DFT results

| crystal | space group | system | method | remark | result | observed |
|---|---|---|---|---|---|---|
| wurtzite ZnTe | P63mc | +2% biaxial strain in the (11-20) plane | bond-order (force field) | - | volume per atom 28.0 Å^3/atom | unstrained ZnTe (P63mc): volume 27.59 Å³/atom (diffraction) |
| intermetallic Nb4Ti3Mo2 | P-3m1, #164 | - | MACE-MPA-0 (machine-learned potential) | without LO-TO splitting | maximum zone-center phonon frequency (no LO-TO splitting) 250 1/cm | - |
| strontium platinum germanide (SrPtGe3) | Fmm2, #42 | - | DFT-r2SCAN | - | average DOS within approximately ±0.4 eV of the Fermi level 0.306 states/eV per atom; frequency of the highest optical mode at Γ in the computed cell 241.1 1/cm | - |
| potassium cadmium arsenide (KCdAs) | P4/nmm, #129 | - | DFT-PBEsol | - | formation enthalpy -0.41 eV atom⁻¹ | - |
| ZnIn2Se4 | P-42m | +2% biaxial strain in the (001) plane | DFT-PBEsol | - | volume per atom 26.9 Å^3/atom | unstrained ZnIn2Se4 (I-4): volume 26.60 Å³/atom (diffraction) |
| intermetallic Ca3Pt2Au | P4/mmm, #123 | - | rMS-RPBEl | - | average DOS within approximately ±0.2 eV of the Fermi level 0.351 states/eV per atom | - |
| intermetallic Ca3Mg3Ga2 | P-62m, #189 | - | DFT-PBEsol | - | formation enthalpy -0.24 eV atom⁻¹ | - |
| Pd2AgZn | P4/mmm | on the lattice of Au2AgZn | DFT-HSE06 | - | computed band-gap energy 0.00 eV | - |
| intermetallic Fe2PdAl3 | P-3m1, #164 | - | DFT (LDA) | - | computed band-gap energy 0.00 eV | - |
| hafnium silver tin nitride (Hf4AgSnN2) | P-6m2, #187 | - | DFT-PBEsol | - | lowest Γ-point phonon frequency excluding acoustic modes (imaginary reported as negative) 46.35 1/cm; phonon resistivity ρph perpendicular to c at T = 300 K 17.99 uOhm cm; phonon-limited resistivity along the c axis at 300 K 251.7 uOhm cm; λe-ph 0.277; mean free path le of conduction electrons at 300 K 8.160 nm | - |
| lithium barium copper oxide (LiBa2CuO4) | P4/mmm, #123 | - | optB88-vdW | - | formation enthalpy -2.20 eV atom⁻¹ | - |
| barium silver silicide (Ba2AgSi) | R3m, #160 | - | DFT-HSE06 | - | computed band-gap energy 0.00 eV | - |